Computed values

Task: estimate the LDA result for SnGe7Se8 (Cm).
Answer: orientationally averaged effective hole mass (harmonic average) 0.340 m_0

Task: estimate the vdW-DF result for barium lead zirconium oxide (BaPbZr₂O₆) (Pmm2) ((001) in-plane biaxial strain of +1.5%) (remark: doubtful).
Answer: orientationally averaged effective hole mass (harmonic average) 1.681 m_0

Task: estimate the mBJ result for MnB₂ZrO₆ (R3̄) (remark: doubtful).
Answer: orientationally averaged effective hole mass (harmonic average) 2.715 m_0

Q: What does TASK give for GaAl3N4 (P-4m2) (-3.6% biaxial strain in the (110) plane) (remark: doubtful)?
A: The orientationally averaged effective hole mass (harmonic average) is 0.920 m_0.

Q: What does GGA-PBEsol give for cesium potassium magnesium selenide (CsKMgSe₂) (P4̄m2) (remark: doubtful)?
A: The orientationally averaged effective hole mass (harmonic average) is 1.362 m_0.

Q: What does GGA-PBEsol give for indium gallium aluminum oxide (In₂GaAlO₆) (R3) (ε_[11̄00] = -2.25%, uniaxial) (remark: doubtful)?
A: The orientationally averaged effective hole mass (harmonic average) is 1.572 m_0.

Task: estimate the r²SCAN result for lead indium tantalate (Pb₂InTaO₆) (I4/m).
Answer: orientationally averaged effective hole mass (harmonic average) 0.998 m_0

Task: estimate the GGA-PBEsol result for a 2D sheet of MoSeTe (in-plane uniaxial ε = -0.75%, ⊥ shortest lattice translation).
Answer: orientationally averaged effective hole mass (harmonic average) 0.831 m_0

Task: estimate the GGA-PBEsol result for defect chalcopyrite HgAl₂Te₄ (P = 1 GPa).
Answer: orientationally averaged effective hole mass (harmonic average) 0.230 m_0

Q: What does LDA give for CrO3 (Ama2) (+1.6% biaxial strain in the (010) plane) (remark: doubtful)?
A: The orientationally averaged effective hole mass (harmonic average) is 2.511 m_0.

Q: What does optB88-vdW give for h-BN (P63/mmc) (remark: doubtful)?
A: The orientationally averaged effective hole mass (harmonic average) is 0.984 m_0.

Task: estimate the r²SCAN result for K5PS4Cl2 (Amm2) (remark: doubtful).
Answer: orientationally averaged effective hole mass (harmonic average) 2.676 m_0

Task: estimate the r²SCAN result for cubic gallium phosphide.
Answer: orientationally averaged effective hole mass (harmonic average) 0.223 m_0, isotropic shear modulus μ (Hill approximation) 56.01 GPa, Hill-averaged Young's modulus 139.3 GPa, C11 143.0 GPa, C12 64.07 GPa and C44 70.84 GPa
In the lab, GaP (F-43m) shows a hole mass of 0.6 m_e (single value), a shear modulus of 58 GPa (zincblende, isotropic polycrystal average), a Young's modulus of 142 GPa, a C11 of 141.2 GPa (zincblende, single crystal, 300 K, n-type, 1-8e16 cm-3), a C12 of 62 GPa and a C44 of 70.3 GPa (quoted from Yogurtcu et al. 1981).

Task: estimate the MS2 result for a 2D sheet of TiSn₂S₃Se₃.
Answer: orientationally averaged effective hole mass (harmonic average) 0.240 m_0

Task: estimate the GGA-PBE result for scandium tantalum niobium oxide (Sc₂TaNbO₈) (P2) (remark: doubtful).
Answer: orientationally averaged effective hole mass (harmonic average) 2.590 m_0

Task: estimate the GGA-PBEsol result for bismuth aluminum oxide (BiAl₃O₆) (R3).
Answer: orientationally averaged effective hole mass (harmonic average) 1.675 m_0

Q: What does GGA-PBEsol give for Ba2ZnH6 (I4/mmm)?
A: The orientationally averaged effective hole mass (harmonic average) is 0.299 m_0.

Task: estimate the GGA-PBEsol result for ordered SiS₀.₅Se₁.₅ (C2) (cell parameters taken from Ge₂SSe₃).
Answer: orientationally averaged effective hole mass (harmonic average) 1.051 m_0

Q: What does GGA-PBEsol give for perovskite KZnF3 (Pm-3m) (-1% uniaxial strain along [001]) (remark: doubtful)?
A: The orientationally averaged effective hole mass (harmonic average) is 1.085 m_0.

Q: What does r²SCAN give for Zr3N2O3 (Cmc21) (-0.75% biaxial strain in the (001) plane)?
A: The orientationally averaged effective hole mass (harmonic average) is 1.891 m_0, the strain energy is 2.086 meV/atom and the average in-plane stress (tensile positive) is -2.884 GPa.

Task: estimate the LDA result for titanium dioxide(B) (C2/m) (ε_[010] = +2.4%, uniaxial).
Answer: orientationally averaged effective hole mass (harmonic average) 3.557 m_0, strain energy 5.394 meV/atom and σ (uniaxial, tension positive) 6.268 GPa
In experiments on unstrained TiO2 (anatase, I41/amd), the hole mass is 0.8 m_e (298 K).

Task: estimate the mBJ result for lanthanum yttrium oxide (LaYO₃) (P3m1) ((101̄0) in-plane biaxial strain of +1.5%) (remark: doubtful).
Answer: orientationally averaged effective hole mass (harmonic average) 1.532 m_0

Task: estimate the PBE+D3(BJ) result for CuHFCl (R3m) (remark: doubtful).
Answer: orientationally averaged effective hole mass (harmonic average) 0.868 m_0

Task: estimate the r²SCAN result for barium aluminum zirconium oxide (BaAl₂ZrO₆) (P4/mmm).
Answer: orientationally averaged effective hole mass (harmonic average) 0.859 m_0

Q: What does GLLB-SC give for ordered Hf₀.₂₅Zr₀.₇₅O₂ (P4̄m2) (ε_[110] = +0.8%, uniaxial) (remark: doubtful)?
A: The orientationally averaged effective hole mass (harmonic average) is 1.673 m_0.

Q: What does r²SCAN give for PbS (Cmcm)?
A: The orientationally averaged effective hole mass (harmonic average) is 0.226 m_0.
When PbS (Fm-3m) is measured, the hole mass is 0.1 m_e.

Task: estimate the r²SCAN result for GeSiN₂O (Cm) ((100) in-plane biaxial strain of -1.5%).
Answer: orientationally averaged effective hole mass (harmonic average) 1.844 m_0, strain energy 6.066 meV/atom and average in-plane stress (tensile positive) -4.787 GPa

Q: What does GGA-PBEsol give for Pb2TiSnO6 (Pmm2) (+1.5% biaxial strain in the (001) plane)?
A: The orientationally averaged effective hole mass (harmonic average) is 0.602 m_0, the strain energy is 4.169 meV/atom and the average in-plane stress (tensile positive) is 3.588 GPa.

Q: What does PBE+D3 give for InGa3Al2N6 (P-4m2) (remark: doubtful)?
A: The orientationally averaged effective hole mass (harmonic average) is 0.507 m_0.

Task: estimate the GGA-PBE result for lithium bismuth oxide (LiBiO₂) (R3̄m).
Answer: orientationally averaged effective hole mass (harmonic average) 1.185 m_0

Task: estimate the GGA-PBEsol result for NaBiTe2 (Fdd2).
Answer: orientationally averaged effective hole mass (harmonic average) 0.662 m_0 and total-energy difference E − E_P4/mmm -77.32 meV/atom

Task: estimate the r²SCAN result for cesium copper oxide (CsCuO) (I4/mmm) (remark: doubtful).
Answer: orientationally averaged effective hole mass (harmonic average) 3.726 m_0